First-principles data

Calculations on trigonal Au₃Ag₂ in No. 164 with SevenNet-0 (machine-learned potential) yield a Hill shear modulus of 10.03 GPa, a Young's modulus E in the Hill approximation of 29.06 GPa, a c11 of 117.6 GPa, a c12 of 98.08 GPa, a c13 of 64.89 GPa and a c33 of 159.1 GPa.
With SevenNet-l3i5 (machine-learned potential), we obtain for Ni4GeSi3 in R3 a Hill shear modulus of 29.25 GPa, a Young's modulus E in the Hill approximation of 82.81 GPa, a c11 of 220.1 GPa, a c12 of 139.8 GPa, a c13 of 145.9 GPa and a c33 of 178.6 GPa.
Calculations on orthorhombic Al₆P₅As in No. 21 with GFN1-xTB (tight binding) yield a Hill shear modulus of 36.49 GPa, a Young's modulus E in the Hill approximation of 93.15 GPa, a νH of 0.277, a Vickers hardness HV from an empirical formula of 5.509 GPa, a vL (polycrystal) of 6.837 km/s and a polycrystalline transverse sound velocity of 3.800 km/s.
With SevenNet-l3i5 (machine-learned potential), we obtain for tetragonal Mn₃NiN in No. 115 (remark: doubtful) a Hill shear modulus of 37.94 GPa, a Young's modulus E in the Hill approximation of 104.4 GPa, a νH of 0.376, a vL (polycrystal) of 5.236 km/s, a polycrystalline transverse sound velocity of 2.331 km/s and a Debye temperature from elastic constants of 349.0 K.
Calculations on BaSrIn2O5 in Cc with SevenNet-0 (machine-learned potential) yield a Hill shear modulus of 40.70 GPa and a Young's modulus E in the Hill approximation of 106.9 GPa.
Calculations on rhombohedral ordered In₁.₅Al₀.₅O₃ in No. 146 with MACE-MPA-0+D3(BJ) (machine-learned potential) yield a Hill shear modulus of 78.44 GPa, a Young's modulus E in the Hill approximation of 204.6 GPa, a c11 of 309.5 GPa, a c12 of 147.8 GPa, a c13 of 109.3 GPa and a c33 of 241.0 GPa.
Calculations on hexagonal Nb₂BAs in No. 194 with MACE-MPA-0 (machine-learned potential) yield a Hill shear modulus of 106.6 GPa, a Young's modulus E in the Hill approximation of 272.2 GPa, a c11 of 315.3 GPa, a c12 of 103.3 GPa, a c13 of 171.1 GPa and a c33 of 318.8 GPa.
Calculations on ScInN2 in P4/mmm with PW91 yield a Hill shear modulus of 113.3 GPa, a Young's modulus E in the Hill approximation of 281.2 GPa, a c11 of 361.3 GPa, a c12 of 68.22 GPa and a c13 of 122.3 GPa.
With PET-OMat-S (machine-learned potential), we obtain for rhombohedral ZnPtF₆ in No. 148 (on the lattice of NiPtF6) a Hill shear modulus of 24.34 GPa, a Young's modulus E in the Hill approximation of 61.17 GPa, a c11 of 65.58 GPa, a c12 of 12.56 GPa, a c13 of 39.63 GPa and a c33 of 87.65 GPa.
With PET-MAD-S 1.6 (machine-learned potential), we obtain for trigonal B₃PAsSb in No. 156 a Hill shear modulus of 109.3 GPa, a Young's modulus E in the Hill approximation of 258.2 GPa, a c11 of 289.5 GPa, a c12 of 63.53 GPa, a c13 of 43.85 GPa and a c33 of 330.5 GPa.
With CHGNet 0.3.0 (machine-learned potential), we obtain for rutile VO₂ (remark: doubtful: it relaxed to a cell whose proportions differ from the given one's by over 8%) a Hill shear modulus of 59.16 GPa, a Young's modulus E in the Hill approximation of 162.2 GPa, a c11 of 256.6 GPa, a c12 of 203.9 GPa, a c13 of 171.3 GPa and a c33 of 277.1 GPa.
In the lab, InAs (F-43m) shows a shear modulus of 28 GPa and a Young's modulus of 74 GPa. With PW91, we obtain for wurtzite InAs in No. 186 (remark: doubtful) a Hill shear modulus of 23.20 GPa, a Young's modulus E in the Hill approximation of 60.10 GPa, a c11 of 81.85 GPa, a c12 of 38.60 GPa, a c13 of 25.40 GPa and a c33 of 97.82 GPa.
Calculations on rhombohedral YLuO₃ in No. 155 with SevenNet-0 (machine-learned potential) yield a Hill shear modulus of 63.77 GPa, a Young's modulus E in the Hill approximation of 167.3 GPa, a c11 of 258.4 GPa, a c12 of 132.7 GPa, a c13 of 99.93 GPa and a c33 of 181.8 GPa.
Calculations on Ag3Cu3Sn2 in Pm with PET-OMat-S (machine-learned potential) yield a Hill shear modulus of 18.94 GPa, a Young's modulus E in the Hill approximation of 52.79 GPa, a νH of 0.393, a vL (polycrystal) of 3.437 km/s, a polycrystalline transverse sound velocity of 1.441 km/s and a Debye temperature from elastic constants of 188.3 K.
With PET-OMAD-S+D3(BJ) (machine-learned potential), we obtain for hexagonal ordered In₀.₅Ga₀.₅Se in No. 186 a Hill shear modulus of 16.23 GPa, a Young's modulus E in the Hill approximation of 42.20 GPa, a c11 of 75.76 GPa, a c12 of 26.92 GPa, a c13 of 15.13 GPa and a c33 of 57.16 GPa.
When Te (P3121) is measured, the shear modulus is 16.7 GPa (A8), the Young's modulus is 41.16 GPa (hexagonal), the C11 is 32.57 GPa (single crystal), the C12 is 8.45 GPa (single crystal), the C13 is 25.7 GPa (trigonal, single crystal, 298 K) and the C33 is 71.7 GPa (single crystal). Calculations on trigonal Te in P3121 with DFT-LDA (remark: doubtful) yield a Hill shear modulus of 26.45 GPa, a Young's modulus E in the Hill approximation of 65.59 GPa, a c11 of 62.27 GPa, a c12 of 15.49 GPa, a c13 of 38.32 GPa and a c33 of 97.77 GPa.
Calculations on CsCuCl3 in Pm-3m with PET-OMat-S (machine-learned potential) yield a Hill shear modulus of 18.39 GPa, a Young's modulus E in the Hill approximation of 47.20 GPa, a c11 of 54.01 GPa, a c12 of 27.37 GPa, a c44 of 22.83 GPa and a νH of 0.283.
With DFT (PBE), we obtain for L12 TiPd3 in Pm-3m a Hill shear modulus of 89.29 GPa, a Young's modulus E in the Hill approximation of 229.9 GPa, a c11 of 266.7 GPa, a c12 of 137.1 GPa, a c44 of 110.7 GPa and a free-carrier plasma energy averaged over all directions of 2.572 eV.
Calculations on monoclinic Sn₃GeSi₂N₈ in No. 6 with MACE-MPA-0 (machine-learned potential) yield a Hill shear modulus of 48.54 GPa, a Young's modulus E in the Hill approximation of 129.5 GPa, a νH of 0.334, a Vickers hardness HV from an empirical formula of 7.330 GPa, a vL (polycrystal) of 6.195 km/s and a polycrystalline transverse sound velocity of 3.095 km/s.
Calculations on cubic Mg₇Hf in No. 225 with MACE-MPA-0 (machine-learned potential) yield a Hill shear modulus of 20.30 GPa, a Young's modulus E in the Hill approximation of 52.59 GPa, a c11 of 53.70 GPa, a c12 of 37.30 GPa, a c44 of 36.64 GPa and a νH of 0.295.
As measured, GaAs (F-43m) has a shear modulus of 46.6 GPa and a Young's modulus of 117 GPa. With PBE+D3, we obtain for wurtzite GaAs in No. 186 a Hill shear modulus of 40.10 GPa, a Young's modulus E in the Hill approximation of 100.3 GPa, a c11 of 125.5 GPa, a c12 of 44.15 GPa and a c13 of 28.06 GPa.
With PET-OMat-S (machine-learned potential), we obtain for TaRuRhCo in Pmmm a Hill shear modulus of 125.5 GPa, a Young's modulus E in the Hill approximation of 321.5 GPa, a νH of 0.281, a vL (polycrystal) of 5.577 km/s, a polycrystalline transverse sound velocity of 3.078 km/s and a Debye temperature from elastic constants of 424.6 K.
With r2SCAN+D3(BJ), we obtain for YSc2GaN4 in I4/mmm (on the lattice of YSc2InN4) a Hill shear modulus of 106.3 GPa, a Young's modulus E in the Hill approximation of 259.2 GPa, a c11 of 278.0 GPa, a c12 of 87.27 GPa and a c13 of 110.1 GPa.
Calculations on trigonal CuGaOS in No. 156 with SevenNet-l3i5 (machine-learned potential) yield a Hill shear modulus of 17.78 GPa, a Young's modulus E in the Hill approximation of 49.22 GPa, a c11 of 81.50 GPa, a c12 of 57.76 GPa, a c13 of 60.53 GPa and a c33 of 140.9 GPa.